Simulation summary

At the LDA+SOC level, PdTl6 [P4/mmm] shows a density of states within about 0.2 eV of the Fermi energy of 0.485 states/eV per atom.
At the mBEEF level, the Zr-Mo-Ga compound Zr2MoGa2 [P4/mbm, tetragonal] shows a density of states within about 0.2 eV of the Fermi energy of 0.601 states/eV per atom.
At the PBEsol+DMFT level, Ca2LaPt2PdGe3 [Amm2, orthorhombic] (with the lattice vectors of Ca2LaPt2PdSn3) shows a largest paramagnetic-state d-shell local moment at long times of 0.023 μB, a largest unscreened (instantaneous) d-shell local moment of 0.756 μB and a QP mass enhancement of 1.004.
According to vdW-DF-C09, the V-Cr-Mo compound VCr4Mo2 [R-3m, rhombohedral] has a density of states within about 0.2 eV of the Fermi energy of 0.590 states/eV per atom.
According to B3PW91, ZnV2O6 [Amm2] has a calculated min. direct gap of 3.629 eV. In the lab, ZnV2O6 (C2/m) shows a smallest direct gap of 2.6 eV (powder, diffuse reflectance).
At the hybrid DFT (HSE06) level, Tl2AgSb [Amm2] shows a density of states within about 0.2 eV of the Fermi energy of 0.254 states/eV per atom.
At the PET-OMat-S (machine-learned potential) level, Sc2MnCo3 [Cmmm] shows a lowest optical-branch frequency at the BZ center (negative for an imaginary mode) of 120.8 cm⁻¹.
At the DFT (r2SCAN) level, PbTi2GeO6 [Fm-3m] (at 8 GPa) (remark: doubtful) shows a conduction-band effective mass of 0.66 m_0.
At the DFT (PBEsol) level, KScTe2 [R-3m] shows a c33 of 55.89 GPa, a c44 of 21.97 GPa, a Poisson's ratio (Voigt–Reuss–Hill average) of 0.250, a longitudinal sound velocity vl (polycrystalline) of 3.646 km/s, a polycrystalline transverse sound velocity of 2.106 km/s and a Debye temperature (elastic) of 221.1 K.
According to PET-OMat-S (machine-learned potential), TaB12 (tantalum boride) [Fm-3m, cubic] has a Voigt–Reuss–Hill shear modulus of 183.3 GPa, an E_VRH of 440.1 GPa, a c11 of 399.8 GPa, a c12 of 167.5 GPa, a c44 of 248.9 GPa and a Poisson's ratio (Voigt–Reuss–Hill average) of 0.201.
At the hybrid DFT (HSE06) level, BaBi2O4 (barium bismuth oxide) [Fd-3m, cubic] shows a calculated min. direct gap of 2.296 eV.
At the PET-MAD-S 1.6 (machine-learned potential) level, TaPt6Ge [P4/mmm] shows an enthalpy of formation of -0.49 eV per atom.
At the DFT (r2SCAN) level, Cs2FeF5 [P4/mmm] shows a mean atomic volume of 21.8 Å³/atom.
According to DFT (PBEsol), MnCoNi2B4 (manganese cobalt nickel boride) [Pm, monoclinic] has an average distance from the Mn site to its 7 nearest neighbors of 2.113 Å.
According to DFT (PBEsol), the Ti-Ta-Ni-Cu compound TiTaNiCu2 [P4/nmm, tetragonal] has a mean atomic volume of 13.4 Å³/atom.
According to PET-OMat-S (machine-learned potential), the Ru-Pt-Ni-Al compound RuPt4NiAl4 [Amm2, orthorhombic] (remark: without LO-TO splitting) has a top zone-centre optical mode of 346 cm⁻¹.
According to PET-MAD-S 1.6 (machine-learned potential), CuGaBr4 (copper gallium bromide) [I-4, tetragonal] has a c44 of 12.61 GPa, a Poisson's ratio (Voigt–Reuss–Hill average) of 0.229, a longitudinal sound velocity vl (polycrystalline) of 2.261 km/s, a polycrystalline transverse sound velocity of 1.340 km/s and a Debye temperature (elastic) of 142.6 K.
At the PET-OMat-S (machine-learned potential) level, the Mn-Ir-Zn compound MnIrZn4 [C2/m, monoclinic] shows an enthalpy of formation of -0.13 eV per atom.
According to DFT (r2SCAN), SiGeO4 [P21/c, monoclinic] has a hole effective mass (harmonic mean over directions) of 1.283 m_0.
At the PET-MAD-S 1.6 (machine-learned potential) level, In3AlGaPAs4 [C2, monoclinic] shows a mean atomic volume of 25.6 Å³/atom.
According to PET-MAD-S 1.6 (machine-learned potential), Cu2HgGeTe4 [Ama2] has a compression modulus of 47 GPa.
According to DFT (PBEsol), CeSeF [P63/mmc, hexagonal] (with the lattice vectors of CeSF) has a spin polarisation near the Fermi level of 92.69 % and a largest atomic spin magnetic moment of 0.829 μB.
According to DFT (PBEsol), Ti3Pt [Cmcm] has a compression modulus of 136 GPa.
According to DFT (PBEsol), Ba2SrRuO6 [R-3] has a magnetization M of 0.20 μB per atom.